First-principles data

Ba3I4O2Sr (#8), uniaxial ε_[010] = -3.6%, ε⊥ = 0 / PBE (remark: doubtful) / energy relative to the unstrained cell: 8.700 meV/atom
C4GeSnTa4 (#156), +3.38% [11-20]/[1-100] shear strain / MS2 / density of states within about 0.2 eV of the Fermi level: 0.300 states/eV per atom
zinc-blende GaAs (F-43m), +2% uniaxial strain along [111], other dimensions held / vdW-DF-cx (remark: without LO-TO splitting) / top optical phonon: 254 cm-1; vs measured: unstrained GaAs (F-43m): highest zone-centre phonon = 267.5 cm⁻¹ (zone-centre TO phonon)
Ni3Pd (#225) / r2SCAN / volume: 11.9 Å³/atom
AsCeP (#129) / MACE-MPA-0 (machine-learned potential) / volume: 21.5 Å³/atom
ZrTiPd2Sn2 (P-4m2), at 6 GPa / PBE / lowest optical phonon at the zone centre (negative if imaginary): 98.99 cm⁻¹
AlGaIn2SSe3 (#156), uniaxial strain ∥ [1-100]: -1.6% / PET-MAD-S 1.6+D3(BJ) (machine-learned potential) / energy relative to the unstrained cell: 1.561 meV/atom / uniaxial stress, positive in tension: -1.205 GPa
NbO4Ta (#65), at a pressure of 10 GPa / PBE / volume: 11.6 Å³/atom
BaCaO6Ti2 (#123), P4/mmm ordered phase, 33% dissimilar pairs / rigid-ion Morse (force field) / volume: 12.1 Å³/atom
HfO6Sr2Zr (#38), at a pressure of 2 GPa / PBEsol / computed smallest direct gap: 3.801 eV
HgGaO2 (Cmmm) / SevenNet-l3i5 (machine-learned potential) (remark: without LO-TO splitting) / top optical phonon: 646 cm-1
Hf3SnO8 (P-4m2) / PBE / computed band gap: 2.63 eV
cubic perovskite AlLaO3, under biaxial strain of -1.5% in the (110) plane / PET-OMat-S (machine-learned potential) / energy relative to the unstrained cell: 6.789 meV/atom / mean in-plane stress, positive in tension: -6.738 GPa
O9ReW2 (#164) / PET-MAD-S 1.6 (machine-learned potential) / volume: 13.5 Å³/atom
GaN4Sc2Y (#123) / PBE / lattice constant a: 3.292 Å / lattice constant c: 8.957 Å / density: 5.210 g/cm³ / mean distance to the nearest neighbour: 2.144 Å / shortest distance from Sc to its first shell of neighbours: 2.086 Å / longest distance from Sc to its first shell of neighbours: 2.393 Å
thiospinel Co3S4, under biaxial strain of +2.25% in the (001) plane / r2SCAN / lowest optical phonon at the zone centre (negative if imaginary): 150.0 cm⁻¹
Cl8HfZr (#3) / PET-OMat-S+D3(BJ) (machine-learned potential) / energy of formation: -2.13 eV/atom
S2Zr (#225) / PBE / volume: 20.5 Å³/atom
LiNbO2 (P63/mmc), at 1.5 GPa / GW (G₀W₀@PBE) / computed smallest direct gap: 2.458 eV
La3O6Y (#156), under biaxial strain of +0.5% in the (0001) plane / PET-MAD-S 1.6 (machine-learned potential) / volume: 15.7 Å³/atom
O6RbV2Y (#123) / PET-OMat-S (machine-learned potential) / volume: 11.9 Å³/atom
WAsI (P-6m2), at 1 GPa / PBE+D3(BJ) / change in volume: -1.216 %
BiK3Nb2O9 (#99), under biaxial strain of +3.6% in the (001) plane / rSCAN / computed band gap: 0.00 eV
KLaO3Pd (#12), under biaxial strain of -1.6% in the (010) plane / PBE / computed band gap: 0.28 eV
ClMn2N (#115) / PBEsol (remark: doubtful) / largest spin moment on one atom: 2.483 μB
Mn3Al9P (P63/mmc) / PBE / lattice constant a: 7.487 Å / lattice constant c: 7.513 Å
body-centered cubic Na / PET-OMat-S (machine-learned potential) / volume: 36.9 Å³/atom; vs measured: volume = 37.71 Å³/atom (5 K, diffraction)
tetragonal LaOF (P4/nmm) / PET-OMAD-S (machine-learned potential) / volume: 16.6 Å³/atom; vs measured: volume = 16.32 Å³/atom (diffraction)
CuGeIn2O6 (#187), at a pressure of 16 GPa / MACE-MPA-0 (machine-learned potential) / volume: 11.1 Å³/atom
NdOSbZn (#129) / LDA / density: 7.536 g/cm³ / mean distance to the nearest neighbour: 2.486 Å / lattice constant a: 4.052 Å / lattice constant c: 9.326 Å / mean distance from the Nd site to its 4 nearest neighbours: 2.297 Å; vs measured: a = 4.158, c = 9.45 Å (powder, 293 K, X-ray diffraction)
MnW (#123) / r2SCAN (remark: doubtful: it includes the strain energy of another functional's geometry) / energy of formation: 0.28 eV/atom
FeNiBr4, sheet / vdW-DF-cx / density of states within about 0.2 eV of the Fermi level: 0.784 states/eV per atom / spin polarisation near the Fermi level: -99.99 % / largest spin moment on one atom: 3.581 μB